Simulation summary

NaLiNb2O6 [R3] | BLYP (remark: doubtful: it includes the strain energy of another functional's geometry) | energy relative to the composition-weighted average of LiNbO3 and NaNbO3 in their R-3 forms 8.885 meV/atom
Hf2TiS6 [C2/m], sheet, 1 layer | r²SCAN+D3(BJ) | cleavage energy 0.35 J m⁻²
TiVO4, freestanding sheet | DFT (PBEsol) | a 2.915 Å | unit cell dimension b 5.084 Å | average nearest-neighbor distance 1.940 Å | out-of-plane distance between the outermost atoms 1.948 Å | average distance between Ti and its 6 nearest neighbours 1.959 Å
Sn2Si3C4Ge [Cm], neutral Kr interstitial, 30-atom cell | r²SCAN+rVV10+SOC | average DOS within approximately ±0.4 eV of the Fermi level 0.106 states/eV per atom
GeBi2Sb2Te7 [P3m1] | r²SCAN+rVV10 | calculated largest Eg near the Fermi energy 0.447 eV | calculated energy separation between the highest filled and lowest empty states 0.447 eV
SnSi4C5 [R3m], neutral interstitial C, calculated in a cell of 30 atoms | HSE06@PBE | calculated largest Eg near the Fermi energy 1.127 eV | calculated energy separation between the highest filled and lowest empty states 1.127 eV | cell spin magnetic moment 2.001 μ_B | largest atomic spin magnetic moment 0.234 μ_B
FePt2Ni [Pmm2] | DFT (PBEsol) | mean atomic volume 13.3 Å³ per atom
LaFeSi [P4/nmm], (101) surface, 10.5 Å film | MACE-MPA-0 (machine-learned potential) | specific surface energy 1.14 J m⁻²
CaCl2-type GeO2 [Pnnm], neutral missing Ge atom, Ge-rich chemical potentials, 24 atoms per supercell, biaxial ε∥ = -1% in (100) | MACE-MPA-0 (machine-learned potential) | defect formation enthalpy ΔHf 10.62 eV
WMoS2Se2 [P3m1], neutral missing Mo atom (next to 3 S and 3 Se), supercell size: 36 atoms, reference: pure elements | PBE+D3(BJ) | defect formation enthalpy ΔHf 5.79 eV
Hf3ZrSi4C8 [Cm] | DFT (PBEsol) | orientationally averaged effective hole mass (harmonic average) 1.506 m_e | energy relative to the composition-weighted average of HfSiC2 and ZrSiC2 in their Cm forms -3.488 meV/atom
Ga2PAs [C2/m] | PBE+D3 (remark: doubtful: it includes the strain energy of another functional's geometry) | ΔHf -0.30 eV atom⁻¹
Ru2Si [Pnma], (001) slab, d_slab = 11.1 Å | MACE-MPA-0 (machine-learned potential) | specific surface energy 2.38 J m⁻²
AsSbSTe2 [C2/m] | DFT-LDA | mean atomic volume 26.3 Å³ per atom
Si6BiGe5 [P1], near pair | MACE-MPA-0 (machine-learned potential) | energy of the pair relative to the two isolated defects -0.047 eV
PbFI, Bi substituting for Pb in a sheet, under +1.5% of biaxial strain in its plane, 1 in 8 | DFT (r2SCAN) | cell spin magnetic moment 1 μ_B | largest atomic spin magnetic moment 0.596 μ_B
SiGe2P4 [P21/m] | PET-OMAD-S (machine-learned potential) | frequency of the highest optical mode at Γ in the computed cell 496.1 cm^-1
AgTlTe [Pnma], (010) slab, d_slab = 7.4 Å | HSE06@PBE | electron affinity χ 3.63 eV
CdI2-type PtO2, freestanding sheet, 1L nanosheet | rev-vdW-DF2 | CBM effective mass 1.42 m_e
Al2NP [P3m1], (11-20) slab, d_slab = 6.9 Å | LAK | electron affinity χ 3.38 eV
SrAgAs [P63/mmc], substitutional Pb on the Ag site, site fraction 1/8 | SevenNet-l3i5 (machine-learned potential) | energy of substitution 0.75 eV
GaAl2PAs2 [P3m1], neutral missing As atom (next to 1 Al and 3 Ga), supercell size: 24 atoms, reference: pure elements | DFT (PBE) (remark: doubtful) | defect formation enthalpy ΔHf 3.03 eV
SnPtS2Se2 [P3m1], substitutional Te on the S site (next to 3 Pt), site fraction 1/8 | hybrid DFT (HSE06) | calculated largest Eg near the Fermi energy 0.214 eV | calculated energy separation between the highest filled and lowest empty states 0.214 eV
ferroelectric LiNbO3, (11-20) slab, d_slab = 7.6 Å | DFT (PBEsol) | ionization energy 7.30 eV
NbWMo2S8 [Pmm2], neutral missing S atom (next to 2 Mo and 1 Nb), calculated in a cell of 24 atoms | revTPSS | average DOS within approximately ±0.4 eV of the Fermi level 0.239 states/eV per atom
B1 NaF | PET-MAD-S 1.6 (machine-learned potential) | mean atomic volume 12.1 Å³ per atom; vs observed: volume = 12.49 Å³/atom (341 K, diffraction)
Ga3Al2As5 [Imm2], (100) slab, d_slab = 4.1 Å | PET-MAD-S 1.6 (machine-learned potential) | specific surface energy 0.61 J m⁻²
Ag [R-3m], (0001) surface, 7.3 Å film | DFT (PBE) | calculated band gap Eg 0.00 eV; vs observed: bulk Ag (phase not stated): band gap = 0 eV (a metal, no gap)
Y4Sc2AlInN8 [Pm] | DFT (PBEsol) (remark: doubtful: it includes the strain energy of another functional's geometry) | energy relative to the composition-weighted average of Y2ScAlN4 and Y2ScInN4 in their R3m forms 10.44 meV/atom
InGaS3 [Cc], (010) slab, d_slab = 13.3 Å | DFT (PBE) (remark: doubtful: it includes the strain energy of another functional's geometry) | specific surface energy 0.42 J m⁻²
K2Se3 [Cmc21], (110) surface, 12.0 Å film | DFT-LDA | ionization energy 4.42 eV
GaIn3As4 [R3m] | DFT (PBE) | calculated band gap Eg 0.00 eV; vs observed: GaIn3As4 (alloy, F-43m): band gap = 0.57 eV (13 K, photoluminescence)